Computed values

cubic PtSiZr in F-43m, ε_biax = -0.5% in the (001) plane / TASK / calculated lowest direct band-gap energy E_dir 2.452 eV
trigonal HfO4Si in P-3m1 / HSE06@PBE / calculated lowest direct band-gap energy E_dir 5.470 eV
tetragonal ordered PbZr0.5Ti0.5O3 in P4mm, under uniaxial strain of -3% in the [110] direction / PBEsol0 / calculated lowest direct band-gap energy E_dir 4.277 eV
elpasolite Cs2F6NaY / GGA-PBE / calculated lowest direct band-gap energy E_dir 6.886 eV
paraelectric LiNbO3 / r2SCAN+D3(BJ) / calculated lowest direct band-gap energy E_dir 3.111 eV [experiment: LiNbO3 (R3c): smallest direct gap = 3.8 eV (single crystal, optical absorption)]
trigonal ordered Mg0.25Zn0.75O in P3m1 / HSE06@PBE / calculated lowest direct band-gap energy E_dir 2.797 eV [experiment: Mg0.25Zn0.75O (alloy, P63mc): band gap = 3.83 eV (film, optical absorption)]
monoclinic O6SnTi2 in C2, ε_biax = +2% in the (001) plane / GGA-PBEsol / calculated lowest direct band-gap energy E_dir 3.619 eV
tetragonal BaSe3 in P-421m, under uniaxial strain of -3% in the [100] direction / HSE06 / calculated lowest direct band-gap energy E_dir 1.688 eV [experiment: unstrained BaSe3 (P-421m): smallest direct gap = 1.7 eV (powder, optical absorption edge)]
trigonal BrCl2K3 in P-3m1 / PBE+D3(BJ) / calculated lowest direct band-gap energy E_dir 4.931 eV
4H-CSi, ε_biax = -0.75% in the (0001) plane / WC / calculated lowest direct band-gap energy E_dir 3.243 eV [experiment: unstrained CSi (3C, F-43m): smallest direct gap = 6.0 eV (298 K)]
rhombohedral O3SrTi in R3m, at the lattice parameters of BaTiO3 / GW (G0W0 from PBE) / calculated lowest direct band-gap energy E_dir 4.591 eV [experiment: unstrained O3SrTi (cubic perovskite, Pm-3m): smallest direct gap = 3.75 eV]
In6Ga2Se5S3 in P3m1, +3% uniaxial strain along [1-100], other dimensions held / PBE+D3(BJ) / calculated lowest direct band-gap energy E_dir 0.248 eV
HfSSe5Sn2, free-standing 2D crystal, strained -0.75% along both in-plane axes / LDA / calculated lowest direct band-gap energy E_dir 0.853 eV
hexagonal ordered YIn0.5Ga0.5O3 in P-6m2, ε_biax = +2% in the (0001) plane / WC / calculated lowest direct band-gap energy E_dir 2.628 eV
pyrite-type O2Sn / r²SCAN / calculated lowest direct band-gap energy E_dir 1.207 eV [experiment: O2Sn (P42/mnm): band gap = 3.6 eV (bulk)]
orthorhombic OSn in Pmn21, -3% equibiaxial strain in (010), other strain components zero / HSE03 / calculated lowest direct band-gap energy E_dir 2.275 eV [experiment: unstrained OSn (P4/nmm): smallest direct gap = 2.5 eV]
monoclinic ordered Pb2ZnSe0.5Te2.5 in Pm / PBE0@PBE / calculated lowest direct band-gap energy E_dir 2.074 eV
rhombohedral ordered ZrS1.75Se0.25 in R3m / BLYP / calculated lowest direct band-gap energy E_dir 0.442 eV
Ag5PS4Cl2 in Amm2, +0.8% biaxial strain in the (010) plane / GGA-PBEsol / calculated lowest direct band-gap energy E_dir 1.483 eV
orthorhombic GeHfO3 in Amm2 / GW (G0W0 from PBE) / calculated lowest direct band-gap energy E_dir 4.106 eV
trigonal ordered MgSe0.25Te0.75 in P3m1 / HSE06+D3(BJ) / calculated lowest direct band-gap energy E_dir 2.854 eV
monoclinic ordered Sn0.5Ge0.5S0.25Se0.75 in Pm / PBEsol0 / calculated lowest direct band-gap energy E_dir 1.979 eV
ordered Sn0.5Ge0.5S, free-standing 2D crystal, uniaxial ΔL/L_0 = -1.5% along the in-plane direction orthogonal to a shortest lattice vector / HSE06@PBE / calculated lowest direct band-gap energy E_dir 1.981 eV
monoclinic As3Ga2In4P3 in Cm, ε_biax = -0.5% in the (001) plane / HSE06@PBE / calculated lowest direct band-gap energy E_dir 0.999 eV